Calculations on BeCdSe<sub>2</sub> [Cm, no. 8] with r2SCAN (remark: without LO-TO splitting) yield a top zone-centre optical mode of 495 cm⁻¹. Calculations on V2Al3 [P4/m] with PET-MAD-S 1.6 (machine-learned potential) (remark: without LO-TO splitting) yield a top zone-centre optical mode of 390 cm⁻¹. Calculations on Bi<sub>2</sub>Cu<sub>2</sub>O<sub>2</sub>SSe [P4mm, no. 99] (+2.4% [001] uniaxial strain, lateral dimensions fixed) with MACE-MPA-0+D3(BJ) (machine-learned potential) (remark: without LO-TO splitting) yield a top zone-centre optical mode of 409 cm⁻¹. With MACE-MPA-0 (machine-learned potential), we obtain for Ag<sub>2</sub>BiGaS<sub>4</sub> [I-4, no. 82] (remark: without LO-TO splitting) a top zone-centre optical mode of 284 cm⁻¹. Calculations on AlCu<sub>2</sub>InSSe<sub>3</sub> [P1, no. 1] with MACE-MPA-0+D3(BJ) (machine-learned potential) (remark: without LO-TO splitting) yield a top zone-centre optical mode of 396 cm⁻¹. With r2SCAN, we obtain for Ge<sub>4</sub>Ru<sub>3</sub>W [R3, no. 146] (remark: without LO-TO splitting) a top zone-centre optical mode of 294 cm⁻¹. With PET-OMat-S (machine-learned potential), we obtain for La<sub>2</sub>Mn<sub>2</sub>O<sub>3</sub>S<sub>2</sub> [I4/mmm, no. 139] (remark: without LO-TO splitting) a top zone-centre optical mode of 504 cm⁻¹. With r2SCAN, we obtain for rhombohedral bismuth [R-3m, no. 166] (remark: without LO-TO splitting) a top zone-centre optical mode of 114 cm⁻¹. In the lab, Bi (R-3m) shows a highest zone-centre phonon of 100 cm⁻¹ (rhombohedral, inelastic neutron scattering). With PET-MAD-S 1.6 (machine-learned potential), we obtain for AgCuHgS<sub>4</sub>Sn [I-4, no. 82] (under biaxial strain of +0.75% in the (001) plane) (remark: without LO-TO splitting) a top zone-centre optical mode of 315 cm⁻¹. With LDA, we obtain for CdF<sub>4</sub>In<sub>2</sub> [I4/mmm, no. 139] (remark: without LO-TO splitting) a top zone-centre optical mode of 367 cm⁻¹. Calculations on η-Hf<sub>3</sub>N<sub>2</sub> [R-3m, no. 166] with PET-OMat-S (machine-learned potential) (remark: without LO-TO splitting) yield a top zone-centre optical mode of 481 cm⁻¹. With r²SCAN+rVV10, we obtain for MoSn<sub>2</sub>Te<sub>8</sub>W [P3m1, no. 156] (remark: without LO-TO splitting) a top zone-centre optical mode of 280 cm⁻¹. Calculations on ZrCu2Ga [Fm-3m] (-2.25% uniaxial strain along [111]) with r2SCAN (remark: without LO-TO splitting) yield a top zone-centre optical mode of 223 cm⁻¹. Calculations on methane [C2/c, no. 15] with PBEsol+D3(BJ) (remark: without LO-TO splitting) yield a top zone-centre optical mode of 3096 cm⁻¹. With HSE06, we obtain for Hg<sub>3</sub>MgS<sub>4</sub> [P3m1, no. 156] (remark: without LO-TO splitting) a top zone-centre optical mode of 350 cm⁻¹. Calculations on Pb<sub>5</sub>S<sub>2</sub>Se<sub>3</sub> [I4/mmm, no. 139] with MACE-MPA-0 (machine-learned potential) (remark: without LO-TO splitting) yield a top zone-centre optical mode of 221 cm⁻¹. With r2SCAN, we obtain for AuCs<sub>2</sub>GaH<sub>6</sub> [Cm, no. 8] (remark: without LO-TO splitting) a top zone-centre optical mode of 2083 cm⁻¹. With PBEsol, we obtain for NbP<sub>2</sub>Sb<sub>2</sub>Ti<sub>3</sub> [P3m1, no. 156] (remark: without LO-TO splitting) a top zone-centre optical mode of 431 cm⁻¹. With MACE-MPA-0 (machine-learned potential), we obtain for 3C-silicon carbide [F-43m, no. 216] (remark: without LO-TO splitting) a top zone-centre optical mode of 745 cm⁻¹. In the lab, it shows a highest zone-centre phonon of 797.5 cm⁻¹ (3C (zinc blende), 292 K, FTIR reflectance). Calculations on InLuNb<sub>2</sub>O<sub>8</sub> [Cm, no. 8] with r2SCAN (remark: without LO-TO splitting) yield a top zone-centre optical mode of 879 cm⁻¹. With r2SCAN, we obtain for Bi<sub>2</sub>O<sub>7</sub>Si<sub>2</sub> [C2/m, no. 12] (at p = 12 GPa) (remark: without LO-TO splitting) a top zone-centre optical mode of 1014 cm⁻¹. With r²SCAN+D3(BJ), we obtain for Br<sub>6</sub>K<sub>2</sub>Th [P-31m, no. 162] ([11-20] axis strained uniaxially by -2%) (remark: without LO-TO splitting) a top zone-centre optical mode of 178 cm⁻¹. With SevenNet-0+D3(BJ) (machine-learned potential), we obtain for InLa<sub>2</sub>O<sub>6</sub>Sc [R-3, no. 148] (remark: without LO-TO splitting) a top zone-centre optical mode of 652 cm⁻¹. With LDA, we obtain for CuGe<sub>2</sub>Ta [P4/mmm, no. 123] (remark: without LO-TO splitting) a top zone-centre optical mode of 238 cm⁻¹.